W2C, (11-20)-oriented slab, ~10 Å thick
functional: GGA-PBEsol
lattice parameter along the a axis: 4.736 angstrom
unit-cell edge length b: 9.009 angstrom
mean nearest-neighbour distance: 2.070 angstrom
out-of-plane distance between the outermost atoms: 8.963 angstrom

In2Sc3Y2N7 in No. 107, oxygen incorporated on the nitrogen sublattice (next to 5 Sc and 1 Y), 14.3% O doping
functional: r²SCAN
lattice parameter along the a axis: 3.317 angstrom
length of lattice vector c: 32.41 angstrom
⟨d⟩ from the doped site to its 6 NNs: 2.333 angstrom
per-atom volume change ΔV/V0: -0.560 %

Pd2Pt5Fe5 in No. 12
functional: GGA-PBEsol
lattice parameter along the a axis: 13.76 angstrom
unit-cell edge length b: 2.707 angstrom
length of lattice vector c: 10.07 angstrom
crystal density: 14.80 g cm⁻³
mean nearest-neighbour distance: 2.615 angstrom
angle between the a and c axes of the conventional cell: 118.6 °

GaK in No. 62
functional: r²SCAN
lattice parameter along the a axis: 10.03 angstrom
unit-cell edge length b: 4.466 angstrom
length of lattice vector c: 6.410 angstrom

Ga4Cu3La in No. 123
functional: r²SCAN
lattice parameter along the a axis: 4.149 angstrom
length of lattice vector c: 8.026 angstrom

AlIn2N3 in No. 8
functional: r²SCAN
lattice parameter along the a axis: 12.40 angstrom
unit-cell edge length b: 3.382 angstrom
length of lattice vector c: 8.133 angstrom
angle between the a and c axes of the conventional cell: 104.8 °

Sn2Pb2SeS3 in No. 8
functional: GGA-PBEsol
lattice parameter along the a axis: 7.184 angstrom
unit-cell edge length b: 4.153 angstrom
length of lattice vector c: 13.77 angstrom
crystal density: 6.788 g cm⁻³
mean nearest-neighbour distance: 2.909 angstrom
mean S–neighbor distance (6 nearest neighbors): 2.916 angstrom

Y6Si2SbTe3 in No. 2
functional: r²SCAN
lattice parameter along the a axis: 4.278 angstrom
unit-cell edge length b: 8.690 angstrom
length of lattice vector c: 9.664 angstrom

Fe7Co in P-6m2, Mn substituting for Fe (site 2 of 4), 3.57% Mn
functional: r²SCAN
lattice parameter along the a axis: 2.535 angstrom
length of lattice vector c: 17.45 angstrom
⟨d⟩ from the doped site to its 12 NNs: 2.594 angstrom
per-atom volume change ΔV/V0: 23.03 %

In3Zr3Sc in No. 176
functional: r²SCAN
lattice parameter along the a axis: 8.619 angstrom
length of lattice vector c: 4.949 angstrom
crystal density: 6.917 g cm⁻³
mean nearest-neighbour distance: 2.981 angstrom
shortest interatomic distance: 2.951 angstrom

SnGe5 in No. 156
functional: r²SCAN
lattice parameter along the a axis: 4.109 angstrom
length of lattice vector c: 20.38 angstrom

chalcopyrite CdGeAs2 in I-42d, Bi substituting for Ge, 1 in 10
functional: r²SCAN
lattice parameter along the a axis: 6.007 angstrom
length of lattice vector c: 11.47 angstrom
⟨d⟩ from the doped site to its 4 NNs: 2.762 angstrom
per-atom volume change ΔV/V0: 2.433 %

double perovskite ReFeCa2O6
functional: GGA-PBEsol
remark: doubtful
lattice parameter along the a axis: 5.337 angstrom
unit-cell edge length b: 5.528 angstrom
length of lattice vector c: 9.285 angstrom
crystal density: 6.179 g cm⁻³
mean nearest-neighbour distance: 2.014 angstrom
angle between the a and c axes of the conventional cell: 124.9 °
observed: a = 5.402, b = 5.525 Å (powder XRD, on the paper's own axes)

Zn5Cd2S6Se in No. 160
functional: r²SCAN
lattice parameter along the a axis: 3.913 angstrom
length of lattice vector c: 68.22 angstrom

Sr7H12Br2 in No. 174
functional: HSE
lattice parameter along the a axis: 10.04 angstrom
length of lattice vector c: 4.005 angstrom

Co2ZnO4 in No. 141
functional: GGA-PBEsol
lattice parameter along the a axis: 5.688 angstrom
length of lattice vector c: 8.043 angstrom

hexagonal Ga3Pu
functional: GGA-PBEsol
remark: not the ground state
lattice parameter along the a axis: 6.129 angstrom
length of lattice vector c: 4.548 angstrom
observed: a = 6.299, c = 4.513 Å (α, Mg3Cd type)

Al8PAs5Sb2 in No. 8
functional: HSE
lattice parameter along the a axis: 7.073 angstrom
unit-cell edge length b: 4.083 angstrom
length of lattice vector c: 26.84 angstrom

AlIn2Zr3 in No. 123, zinc incorporated on the aluminum sublattice, 1 out of 4
functional: r²SCAN
lattice parameter along the a axis: 3.103 angstrom
length of lattice vector c: 13.07 angstrom
⟨d⟩ from the doped site to its 12 NNs: 3.005 angstrom
per-atom volume change ΔV/V0: -0.303 %

CuSr2 in No. 139
functional: r²SCAN
lattice parameter along the a axis: 3.856 angstrom
length of lattice vector c: 14.16 angstrom
crystal density: 3.766 g cm⁻³
mean nearest-neighbour distance: 3.274 angstrom
shortest interatomic distance: 3.274 angstrom

PdRh4Sr2Sb3 in No. 115
functional: r²SCAN
lattice parameter along the a axis: 4.428 angstrom
length of lattice vector c: 10.83 angstrom

Ti3Sr4O10 in No. 139, zirconium incorporated on the strontium sublattice (9-fold site), 12.5% Zr doping
functional: r²SCAN
lattice parameter along the a axis: 3.907 angstrom
length of lattice vector c: 28.09 angstrom
⟨d⟩ from the doped site to its 9 NNs: 2.461 angstrom
per-atom volume change ΔV/V0: -0.050 %

V7Ti6 in No. 166
functional: r²SCAN
lattice parameter along the a axis: 4.921 angstrom
length of lattice vector c: 28.12 angstrom

In2Ga2AlAs5 in I-4m2, Mg substituting for In, 1 in 6
functional: r²SCAN
lattice parameter along the a axis: 4.099 angstrom
length of lattice vector c: 29.55 angstrom
⟨d⟩ from the doped site to its 4 NNs: 2.579 angstrom
per-atom volume change ΔV/V0: -0.527 %